Task: estimate the PBEsol result for Ga3P2As in Imm2.
Answer: volume 20.9 Å³/atom

Q: What does r2SCAN give for orthorhombic Al3GaP2As2 in Amm2, no. 38 (uniaxial [100] strain of -0.8%)?
A: The lattice parameter along the a axis is 3.911 Å, the unit-cell parameter b is 7.882 Å, the unit cell dimension c is 11.18 Å, the calculated density is 3.493 g/cm³, the average nearest-neighbor distance ⟨dNN⟩ is 2.395 Å and the minimum first-shell distance around P is 2.379 Å.

Q: What does r2SCAN give for tetragonal CuTa2Sb3 in P-4m2, no. 115 (in the CuZr2Sb3 lattice)?
A: The average nearest-neighbor distance ⟨dNN⟩ is 2.906 Å and the Ta-site bond length averaged over the 9 nearest neighbours is 2.987 Å.

Q: What does sX-LDA give for trigonal Cd2HgTe3 in P3m1, no. 156?
A: The computed direct band gap is 0.573 eV.

Q: What does LDA give for orthorhombic Pb4SnS3TeSe in Imm2, no. 44 (remark: doubtful: the cell and its end members may not have kept one structure)?
A: The ΔH_mix relative to Pb4SnS3Se2 (Imm2) and Pb4SnS3Te2 (Imm2) is 1.696 meV per atom.

Q: What does HSE06 give for La4Rh4AgAu in C2/m?
A: The volume is 23.5 Å³/atom.

Task: estimate the PBEsol result for Ga5As4P in Imm2 (remark: without LO-TO splitting).
Answer: highest-frequency Γ mode without LO–TO splitting 353 cm⁻¹

When YTaO4 (C2/c) is measured, b = 10.931 Å (powder X-ray diffraction, on the paper's own axes). When YTaO4 (phase not stated) is measured, the density is 7.5 g/cm³ (Nb-activated phosphor).
Q: What does HSE06 give for M-YTaO4?
A: The lattice parameter along the a axis is 6.966 Å, the unit-cell parameter b is 10.96 Å, the unit cell dimension c is 5.049 Å, the calculated density is 7.563 g/cm³, the average nearest-neighbor distance ⟨dNN⟩ is 1.957 Å and the lattice parameter β (conventional cell) is 130.5 deg.

Task: estimate the WC result for cubic Ti2MoAu in Fm-3m, no. 225.
Answer: near-Fermi-level density of states (DOS, window half-width ≈ 0.2 eV) 0.976 states/eV per atom and Fermi velocity averaged over the Fermi surface 3.091 10⁵ m/s

Q: What does PBEsol give for rhombohedral BaRh2Zn in R-3m, no. 166?
A: The elastic modulus C13 is 22.70 GPa, the elastic modulus C33 is 114.0 GPa, the elastic modulus C44 is 9.75 GPa, the direction-averaged Drude plasma frequency is 2.030 eV, the in-plane Drude plasma frequency is 2.333 eV and the orientationally averaged ρλ figure of merit is 30.69 10⁻¹⁶ Ω m².

Task: estimate the HSE06 result for trigonal Ga5AlP4As2 in P3m1, no. 156.
Answer: computed Eg 1.10 eV

Task: estimate the PBEsol result for cubic Na5Li3O4 in P-43m, no. 215 (remark: doubtful).
Answer: orientationally averaged effective hole mass (harmonic average) 1.500 m₀